CaAg2Ge2 (I4/mmm): theory against experiment

Lattice constant a
- calculated, r2SCAN meta-GGA: 4.316 Å
- lab: 4.33 Å (ThCr2Si2 type)

Lattice constant c
- calculated, r2SCAN meta-GGA: 10.93 Å
- lab: 10.93 Å (ThCr2Si2 type)

Volume
- calculated, DFT (PBEsol): 19.84 Å³/atom
- calculated, r2SCAN meta-GGA: 20.37 Å³/atom
- calculated, LAK: 21.7 Å³/atom
- calculated, WC: 20.22 Å³/atom
- calculated, PET-OMAD-S (machine-learned potential): 19.81 Å³/atom
- calculated, SevenNet-l3i5 (machine-learned potential): 20.99 Å³/atom
- calculated, TM: 19.82 Å³/atom
- calculated, PET-MAD-S 1.6 (machine-learned potential): 20.39 Å³/atom
- calculated, OFR2: 19.82 Å³/atom
- calculated, HSE06 hybrid DFT: 20.62 Å³/atom
- lab: 20.49 Å³/atom (diffraction)